Crystal; Space group; Case; Functional; Result; expt.
tetragonal ordered Ba0.25Sr0.75TiO3; No. 107; -; r²SCANh; "clamped-ion dielectric permittivity ε(∞) 5.12; lowest optical phonon frequency at Γ -67 cm⁻¹; highest zone-centre phonon wavenumber with the longitudinal-optical (LO) correction 809 cm⁻¹"; -
cementite-type Fe3B; -; (011) slab; r2SCAN; work function 4.15 eV; -
Ca2SnGeN4; Pmn21; -; r2SCAN; magnetic moment 0.00 μ_B/atom; -
tetragonal CaMg3GeN4; No. 88; -; HSE06; enthalpy of formation -0.76 eV per atom; -
triclinic Rb2SnO2; No. 2; -; r²SCAN+rVV10; average volume per atom 23.9 Å^3/atom; Rb2SnO2 (P212121): volume 24.10 Å³/atom (diffraction)
Sc2HfS4; Cmmm; -; isotropic Eliashberg theory in PBEsol; superconducting critical temperature Tc from the isotropic Eliashberg equations 1.6 K; -
AgZn3; P63/mmc; -; r2SCAN; average volume per atom 14.8 Å^3/atom; -
InAlO3; P63/mmc; temperature: 300; Boltzmann equation in PET-MAD, on a structure that the potential relaxed and DFT didn't; "off-diagonal fraction κOD/κL at 300 K (phonon Boltzmann transport, MLFF) 1.00 %; four-phonon scattering fraction for heat-carrying phonons at 300 K (BTE, MLIP) 3.0 %; Λ at κ_cum/κL = 0.5 (MLP-based phonon BTE, 300 K) 88.2 nm; aa component of the lattice thermal conductivity tensor at 300 K (phonon Boltzmann equation, ML interatomic potential) 31.61 W/(m K); b-axis lattice thermal conductivity at 300 K (machine-learned interatomic potential, phonon BTE) 31.61 W/(m K); κph ∥ c (300 K, BTE, ML potential) 23.66 W/(m K)"; -
orthorhombic Y2AuTe; No. 63; -; Boltzmann equation in r²SCAN+rVV10; "fractional contribution of intermode tunnelling to κph at T = 300 K from the phonon Boltzmann equation in r2SCAN 3.63 %; mean ratio of phonon line width to phonon frequency at 300 K (DFT-BTE, r2SCAN) 1.32 %"; -
hexagonal Sc3Si5; No. 189; -; r2SCAN; "G-modulus 78 GPa; modulus of elasticity in tension 187 GPa"; -
Sc2Rh3In; P-3m1; -; r2SCAN; "transport spin polarisation Pt (negative for minority spin) 0.00 %; ħω_p (minimum over directions) 2.06 eV; plasma frequency maximized over polarization directions 2.17 eV; resistivity–MFP product 45.8 10⁻¹⁶ Ω m²; (ρλ)_min (best transport axis) 43.9 10⁻¹⁶ Ω m²; ρλ figure of merit along the least favorable axis 50.1 10⁻¹⁶ Ω m²"; -
Hg2GeTe4; I-4; -; r²SCAN+D4; "volumetric mass density 7.09 g/cm^3; energy relative to competing phases -15 meV per atom"; -